Computed values

PbPtSe3 (Pnma), temperature: 300
functional: Boltzmann equation in r2SCAN+rVV10
mean lattice thermal conductivity at 300 K by the Boltzmann equation in r2SCAN: 2.19 W/(m K)
lattice thermal conductivity in its worst direction at 300 K by the Boltzmann equation in r2SCAN: 0.75 W/(m K)
ratio of the best direction's lattice thermal conductivity to the worst's at 300 K by the Boltzmann equation in r2SCAN: 6.31
mean width of the phonons, as a share of their frequency, at 300 K by the Boltzmann equation in r2SCAN: 1.20 %
share of the lattice thermal conductivity that is tunnelling between modes at 300 K by the Boltzmann equation in r2SCAN: 4.46 %

SrNbO3 (I4/mcm)
functional: r2SCAN meta-GGA
volume: 13.1 Å³/atom
experiment: SrNbO3 (Pnma): volume = 13.07 Å³/atom (diffraction)

Ta2Fe4GaAl (P4/mmm)
functional: r2SCAN meta-GGA
shear modulus: 155 GPa
Young's modulus: 384 GPa

KTeO3(121) surface (I4)
functional: r2SCAN meta-GGA
remark: perhaps lowered by a distortion
surface energy: 0.38 J/m2

Zn5Be4Fe3Si6O24 (P1)
functional: r2SCAN+U
bulk modulus: 143 GPa

Li3YN2 (Ia-3)
functional: r2SCAN meta-GGA
shear modulus: 48 GPa
Young's modulus: 122 GPa

LBO (LBO) (Pna2_1), temperature: 300
functional: Boltzmann equation in PET-MAD, on a structure that the potential relaxed and DFT didn't
mean lattice thermal conductivity at 300 K by the Boltzmann equation in a learned potential: 4.74 W/(m K)
mean lattice thermal conductivity with one isotope of each element at 300 K by the Boltzmann equation in a learned potential: 4.83 W/(m K)
mean width of the phonons, as a share of their frequency, at 300 K by the Boltzmann equation in a learned potential: 1.60 %
share of the lattice thermal conductivity that is tunnelling between modes at 300 K by the Boltzmann equation in a learned potential: 13.00 %
share of the heat-carrying phonons' scattering that is by four-phonon collisions at 300 K by the Boltzmann equation in a learned potential: 9.0 %
free path beyond which half of the heat is carried at 300 K by the Boltzmann equation in a learned potential: 17.8 nm
experiment: thermal conductivity = 3.5 W/(m K) (single crystal, direction-dependent)

Be3SiAs2Se2 (Pmc2_1)
functional: r2SCAN+rVV10
bulk modulus: 83 GPa

PbBiFeTiO6 (R3)
functional: r2SCAN+U
volume: 12.7 Å³/atom

SrNiH3(110) surface (Cmcm)
functional: r2SCAN meta-GGA
surface energy: 0.55 J/m2

Ga5Al5Sb8As2 (P2)
functional: r2SCANh
electronic permittivity: 11.14
lowest optical vibration at Γ: 64 cm⁻¹
highest vibration at Γ, with the longitudinal shift: 349 cm⁻¹

NaAsS2 (C2/c), temperature: 300
functional: Boltzmann equation in PET-MAD, on a structure that the potential relaxed and DFT didn't
share of the lattice thermal conductivity that is tunnelling between modes at 300 K by the Boltzmann equation in a learned potential: 36.18 %
share of the heat-carrying phonons' scattering that is by four-phonon collisions at 300 K by the Boltzmann equation in a learned potential: 14.2 %
free path beyond which half of the heat is carried at 300 K by the Boltzmann equation in a learned potential: 16.7 nm
lattice thermal conductivity along a at 300 K by the Boltzmann equation in a learned potential: 0.73 W/(m K)
lattice thermal conductivity along b at 300 K by the Boltzmann equation in a learned potential: 0.77 W/(m K)
lattice thermal conductivity along c at 300 K by the Boltzmann equation in a learned potential: 0.62 W/(m K)